HSE06 hybrid DFT predicts that Sn$_{4}$SSe$_{2}$Te (R3m) (lattice parameters set to Ge$_{4}$SSe$_{2}$Te values) has a theoretical E$_{gap}$ of 0.00 eV. r2SCANh predicts that pyrite-type GeN$_{2}$ (-3% [111] uniaxial strain) has a theoretical E$_{gap}$ of 3.98 eV. r2SCAN meta-GGA predicts that cobalt monosilicide (C2/m) has a bulk modulus K of 214 GPa. Experiment gives CoSi (P213) a bulk modulus of 207 GPa. r2SCAN+rVV10 predicts that Ge$_{5}$Te$_{6}$ (R$\bar{3}$m) (+1% (0001) biaxial strain) has a unit-cell edge length a of 4.120 Å, a cell length c of 61.01 Å, a density of 6.269 g/cm3, an avg. NN distance r$_{NN}$ of 2.845 Å, a shortest bond length from Te to its first coordination sphere of 2.792 Å and a longest Te–neighbour distance in the first coordination sphere of 3.164 Å. PBEsol+D3(BJ) gives SeOCl2 (P21/m) (at 0.5 GPa) a theoretical E$_{gap}$ of 2.72 eV. PBEsol+DMFT predicts that CaMn$_{2}$Sn$_{2}$ (I4/mmm) (remark: not the ground state) has a largest local d moment surviving at long times in the paramagnet of 3.131 Bohr magnetons and a largest instantaneous d-electron local moment of 3.366 Bohr magnetons. DFT (PBEsol) predicts that Mn$_{2}$Fe$_{3}$In$_{3}$ (Pmmm) (remark: doubtful: it relaxed to a cell whose proportions differ from the given one's by over 8%) has a net magnetization of 1.48 μB per atom. HSE06 hybrid DFT predicts that AgGa$_{2}$PSe$_{2}$ (I$\bar{4}$m2) (+1% (001) biaxial strain, out-of-plane dimension fixed) has an avg. NN distance r$_{NN}$ of 2.456 Å, a shortest bond length from P to its first coordination sphere of 2.389 Å and a longest P–neighbour distance in the first coordination sphere of 2.389 Å. HSE06 hybrid DFT gives NaLa2TlSe3S (C2/m) (C2/m order with 42% unlike pairs) an energy relative to the Pm ordering of 5.616 meV/atom. r2SCAN meta-GGA gives iridium(IV) fluoride (Fdd2) a largest local spin magnetic moment μ$_{spin}$ of 0.697 Bohr magnetons. HLE16 predicts that KMgCuSe$_{2}$ (P2/c) has an electron effective mass of 0.43 m_e. PBE+U predicts that V$_{4}$CdO$_{10}$ (C2/m) has a largest local spin magnetic moment μ$_{spin}$ of 1.020 Bohr magnetons. HISS+SOC predicts that YTi$_{2}$Ge$_{4}$ (Immm) (lattice parameters set to YSc$_{2}$Ge$_{4}$ values) has a D(E) averaged from about 0.2 eV below to about 0.2 eV above E$_{F}$ of 0.510 states/eV per atom. MS0 predicts that ZrRh2Cu (I4/mmm) has an E$_{f}$ of -0.55 eV per atom. DFT (PBEsol) gives IrMn$_{3}$Ag$_{2}$ (Pm) (-3% (001) biaxial strain, out-of-plane dimension fixed) a net magnetization of 0.52 μB per atom. rev-vdW-DF2 gives Li$_{2}$GeI$_{4}$ (I4/mmm) a hole conductivity effective mass (directional harmonic mean) of 0.798 m_e. AM05 predicts that Os$_{4}$Rh$_{5}$ (I4/mmm) has a D(E) averaged from about 0.2 eV below to about 0.2 eV above E$_{F}$ of 0.825 states/eV per atom. rVV10 gives C$_{4}$H$_{4}$Br$_{2}$ (P$\bar{1}$) an electron effective mass of 1.23 m_e. r2SCAN meta-GGA predicts that CdAc$_{2}$O$_{4}$ (I4/mmm) has an electron effective mass of 0.53 m_e. DFT (PBEsol) gives HfNbO₆Pb₂ (I4/mmm) a volume of 13.6 Å³ per atom. BLYP predicts that BaPd2Sb2 (C2/m) (at 3 GPa) has a D(E) averaged from about 0.2 eV below to about 0.2 eV above E$_{F}$ of 0.408 states/eV per atom. MACE-MPA-0 (machine-learned potential) predicts that Li$_{9}$Mg$_{2}$GeO$_{3}$ (P$\bar{3}$m1) (remark: without LO-TO splitting) has a highest phonon wavenumber at q = 0 (without LO–TO splitting) of 598 cm-1. WC gives LaTiPt2Ge2 (P-3m1) (on the lattice of LaTiNi2Ge2) a D(E) averaged from about 0.2 eV below to about 0.2 eV above E$_{F}$ of 0.574 states/eV per atom. MACE-MPA-0 (machine-learned potential) predicts that MoPt$_{2}$ (P6/mmm) has a volume of 15.5 Å³ per atom. As measured, MoPt2 (Immm) has a volume of 15.06 Å³/atom (diffraction).